First-principles data

According to BEEF-vdW, Ca3Cd2Al in P4/mmm has an atomic volume of 28.2 A^3/atom.
At the PET-OMat-S (machine-learned potential) level, monoclinic Sr₃CaSb₈ in Cm shows a VRH shear modulus G of 18.23 GPa, a VRH Young's modulus of 45.78 GPa, a highest Γ-point phonon frequency of the simulation cell of 156.0 1/cm, a ΔH_mix relative to SrSb₂ (P21/m) and CaSb₂ (P21/m) of 5.059 meV atom⁻¹, a Poisson's ratio ν_H in the Hill approximation of 0.256 and a polycrystalline longitudinal sound velocity of 3.159 km/s.
According to rSCAN, cubic TaNi₂Sn in Fm-3m (remark: doubtful: it includes the strain energy of another functional's geometry) has a formation energy of -0.17 eV/atom.
At the PET-OMAD-S (machine-learned potential) level, trigonal Ag₂CuAl₆ in P-3m1 shows a formation energy of -0.07 eV/atom.
According to PET-MAD-S 1.6 (machine-learned potential), monoclinic SrGe₂Br₃Cl₃ in Cm (remark: doubtful: it includes the strain energy of another functional's geometry) has a formation energy of -1.38 eV/atom.
At the LDA level, orthorhombic YZn₂Al₂ in Fmmm shows a density of states within about 0.4 eV of the Fermi energy of 0.269 states/eV per atom.
According to r²SCAN, hexagonal chromium(II) sulfide in P6₃/mmc (on the lattice of CrSe) has a total magnetic moment per atom of 2.00 μB/atom.
According to LDA, orthorhombic Y₂ZrScP₂ in Immm has a density of states within about 0.4 eV of the Fermi energy of 0.949 states/eV per atom.
At the r²SCAN level, tetragonal Ga₄BP₅ in I-4 shows a formation energy of -0.45 eV/atom.
At the SevenNet-0 (machine-learned potential) level, orthorhombic Cu₂ZnGeTe₂S₂ in Fmm2 shows a formation energy of -0.30 eV/atom.
At the PET-MAD-S 1.6 (machine-learned potential) level, Ga3Al2P2Sb3 in R3m (remark: without LO-TO splitting) shows a maximum zone-center phonon frequency (no LO-TO splitting) of 418 1/cm.
At the MACE-MPA-0 (machine-learned potential) level, monoclinic Cd₂HgSe₃ in Cc (+1.5% biaxial strain in the (001) plane, other dimensions held) (remark: without LO-TO splitting) shows a maximum zone-center phonon frequency (no LO-TO splitting) of 158 1/cm.
According to PBEsol, monoclinic InGaAl₄P₂Sb₄ in Cm (remark: without LO-TO splitting) has a maximum zone-center phonon frequency (no LO-TO splitting) of 423 1/cm.
At the HSE06+D3(BJ) level, trigonal TiSeTe in P-3m1 (on the lattice of HfSeTe) (remark: without LO-TO splitting) shows a maximum zone-center phonon frequency (no LO-TO splitting) of 285 1/cm.
According to r²SCAN+D3(BJ), triclinic NTe₂O in P-1 has a density ρ of 5.905 g/cm^3, a mean NN distance of 2.012 angstrom, a cell length a of 3.289 angstrom, a b-axis lattice constant of 9.564 angstrom, a lattice parameter c of 10.82 angstrom and a Te-site bond distance averaged over the first neighbor shell of 2.040 angstrom.
At the PET-OMAD-S (machine-learned potential) level, monoclinic In₃Al₂GaP₆ in C2/m shows a bulk elastic modulus of 86 GPa.
At the PBEsol level, BaGa2O4 in P6322 shows a calculated VBM–CBM gap of 3.09 eV.
At the PBEsol level, tetragonal GeSn₄SeTe₄ in I4mm shows an atomic volume of 29.2 A^3/atom.
According to MACE-MPA-0 (machine-learned potential), tetragonal La₃RuZn₂ in P4/mmm has a formation energy of -0.27 eV/atom.
Measurements on V3Pd (Pm-3n) find a band gap of 0 eV (A15, a metal, no gap). At the HSEsol level, A15 V3Pd in Pm-3n shows a calculated VBM–CBM gap of 0.00 eV.
According to HSE06, monoclinic Al₃BN₂P₂ in Cm (on the lattice of Al3BN2As2) has a calculated VBM–CBM gap of 1.21 eV.
Experimentally, unstrained SrCuO2 (Cmcm) has a highest zone-centre phonon of 580 cm⁻¹ (single crystal, polarized far-infrared reflectivity fit). At the HSE06 level, infinite-layer SrCuO₂ (-1.6% biaxial strain in the (001) plane) (remark: without LO-TO splitting) shows a maximum zone-center phonon frequency (no LO-TO splitting) of 570 1/cm.
At the SevenNet-0 (machine-learned potential) level, tetragonal CoPtSi₄ in P4/mmm shows an atomic volume of 14.5 A^3/atom.
At the r²SCAN level, Ba2AuCu in R3m (-2.4% uniaxial strain along [1-100]) shows a cell length a of 4.546 angstrom, a lattice parameter c of 25.04 angstrom, a density ρ of 5.850 g/cm^3, a mean NN distance of 2.969 angstrom, a d_min(Au–first shell) of 2.627 angstrom and a longest center-to-vertex distance in the Au coordination polyhedron of 2.658 angstrom.